Calculated properties

Q: What does r2SCAN+U give for nickel scandium oxide (Ni2Sc2O5) [No. 5]?
A: The maximum on-site magnetic moment is 1.69 μB, the net magnetization is 0.00 T and the magnetic energy difference ΔE = E_other − EFM (lowest-energy other order) is -48 meV per magnetic atom.

Q: What does r²SCAN give for La4NiTi2N7 [Immm] (remark: the magnetic order is undecided)?
A: The maximum on-site magnetic moment is 0.68 μB, the net magnetization is 0.00 T, the abs((N_↑ − N_↓)/(N_↑ + N_↓)) at EF is 0.00 % and the magnetic energy difference ΔE = E_other − EFM (lowest-energy other order) is -1 meV per magnetic atom.

Task: estimate the r²SCAN result for CaPtP2F2 [No. 14] (non-spin-polarized).
Answer: crystal density 6.03 g/cm3 and cohesive energy 5.01 eV atom⁻¹

Task: estimate the r²SCAN result for calcium nickel oxide (CaNi4O8) [No. 216] (non-spin-polarized).
Answer: average volume per atom 11 A^3/atom

Q: What does r2SCAN+U give for potassium copper trichloride [No. 135]?
A: The formation energy per atom is -1.3 eV atom⁻¹.
In experiments on KCuCl3 (P21/c), the formation enthalpy is -667 kJ/mol (single crystal, 298.15 K).

Q: What does r2SCAN+rVV10 give for scandium indium telluride (Sc2InTe5) [No. 12] (non-spin-polarized)?
A: The calculated band-gap energy is 0.1 eV.

Task: estimate the r2SCAN+D4 result for tellurium dioxide [No. 225].
Answer: magnetization M 0.0 Bohr magnetons per atom

Task: estimate the r2SCAN+rVV10 result for nickel copper gold selenide (NiCuAuSe) [No. 71].
Answer: formation energy per atom -0.1 eV atom⁻¹

Task: estimate the r2SCAN+rVV10 result for BSe [P63/mmc] (no spin).
Answer: average volume per atom 16 A^3/atom

Q: What does r²SCAN give for NbPtGe [Pnma]?
A: The modulus of rigidity is 57 GPa and the Young's modulus of elasticity is 157 GPa.

Task: estimate the r²SCAN result for BaWCu2 intermetallic [No. 59].
Answer: average volume per atom 23 A^3/atom

Task: estimate the r²SCAN result for Ti3ON3 [I-43m].
Answer: magnetization M 0.0 Bohr magnetons per atom

Task: estimate the HSE result for NaScTe2 [R-3m].
Answer: calculated Eg^dir 2.16 eV and calculated E_gap with SO coupling 1.13 eV
As measured, NaScTe2 (R-3m) has a band gap of 1.2 eV (powder, optical absorption).

Q: What does r²SCAN give for gallium ruthenium oxide (Ga2RuO6) [No. 136]?
A: The crystal density is 6.10 g/cm3, the E_compound − E_competing phases is 71 meV per atom, the cohesive energy is 4.72 eV atom⁻¹ and the total density of states (TDOS) at EF is 0.24 per eV per atom.

Task: estimate the r²SCAN result for barium beryllium silicide (Ba4Be4Si19) [No. 105].
Answer: formation energy per atom -0.2 eV atom⁻¹

Task: estimate the PBEsol+DMFT at 600 K with a fixed double counting, paramagnetic result for titanium manganese iron nitride (Ti3Mn2FeN) [No. 216] (double counting: fixed, bands: pbesol, kelvin: 600).
Answer: gap in the paramagnetic DMFT spectral function 0.0 eV, DMFT quasiparticle mass enhancement m*/mb 1.70, γ per formula unit (DMFT) 34.0 mJ/(mol K²), largest persistent on-site moment along one axis in the paramagnetic DMFT solution 0.87 μB and largest instantaneous local magnetic moment along one axis from DMFT 2.27 μB

Q: What does GGA-PBEsol give for Ti3Mn4Al intermetallic [No. 229]?
A: The modulus of rigidity is 83 GPa and the Young's modulus of elasticity is 216 GPa.

Q: What does r²SCAN give for Ir2O3F [No. 2] (remark: the magnetic order is undecided)?
A: The magnetization M is 0.0 Bohr magnetons per atom.

Q: What does r2SCAN+DMFT at 600 K with a fixed double counting, paramagnetic give for nickel palladium thallium hydride (NiPd11Tl4H3) [No. 123] (double counting: fixed, bands: r2scan, kelvin: 600)?
A: The gap in the paramagnetic DMFT spectral function is 0.0 eV, the largest persistent on-site moment along one axis in the paramagnetic DMFT solution is 0.60 μB and the largest instantaneous local magnetic moment along one axis from DMFT is 1.01 μB.

Q: What does r²SCAN give for yttrium scandium nitride (Y2ScN3) [No. 12]?
A: The formation energy per atom is -1.9 eV atom⁻¹.

Q: What does r²SCAN give for D019 Co3Pt?
A: The maximum on-site magnetic moment is 2.04 μB, the net magnetization is 1.47 T, the abs((N_↑ − N_↓)/(N_↑ + N_↓)) at EF is 43 % and the magnetic energy difference ΔE = E_other − EFM (lowest-energy other order) is 98 meV per magnetic atom.
Experiment gives Co3Pt (P63/mmc) a saturation magnetisation of 1.382 T (hexagonal).

Q: What does r²SCAN give for barium copper tantalum telluride (Ba2CuTaTe5) [No. 6]?
A: The crystal density is 6.25 g/cm3, the E_compound − E_competing phases is 77 meV per atom, the cohesive energy is 4.09 eV atom⁻¹ and the total density of states (TDOS) at EF is 0.30 per eV per atom.

Task: estimate the r²SCAN result for Fe3Cu5 intermetallic [No. 12] (remark: the magnetic order is undecided).
Answer: maximum on-site magnetic moment 2.85 μB, net magnetization 1.01 T, abs((N_↑ − N_↓)/(N_↑ + N_↓)) at EF 36 % and magnetic energy difference ΔE = E_other − EFM (lowest-energy other order) 0.0 meV per magnetic atom

Q: What does r²SCAN give for a (110)-oriented rutile germanium dioxide surface?
A: The γ_surf is 1.2 J/m2.

Task: estimate the r2SCANh result for barium lutetium bismuth oxide (Ba3Lu2Bi2O11) [No. 166].
Answer: formation energy per atom -2.3 eV atom⁻¹

Q: What does r²SCAN give for MnPd2 intermetallic [No. 164]?
A: The formation energy per atom is -0.3 eV atom⁻¹.

Q: What does r2SCAN+rVV10 give for silver zinc scandium selenide (AgZn3ScSe5) [No. 31]?
A: The formation energy per atom is -1.0 eV atom⁻¹.

Task: estimate the r2SCAN+rVV10 result for scandium chromium arsenide (ScCr3As3) [No. 194].
Answer: average volume per atom 18 A^3/atom

Task: estimate the r2SCAN+U result for TaMo2O6 [P42nm].
Answer: average volume per atom 12 A^3/atom

Q: What does r2SCAN+U linear response, Monte Carlo give for silver nickel oxide (AgNi4O5) [No. 12] (transition: Néel)?
A: The Néel temperature from linear-response theory is 313 K.

Task: estimate the r²SCAN result for YNbCo intermetallic [No. 129].
Answer: crystal density 7.04 g/cm3, E_compound − E_competing phases 35 meV per atom, cohesive energy 5.14 eV atom⁻¹ and total density of states (TDOS) at EF 0.79 per eV per atom

Task: estimate the r²SCAN result for Y2Co2Ru [C2/c].
Answer: modulus of rigidity 27 GPa and Young's modulus of elasticity 74 GPa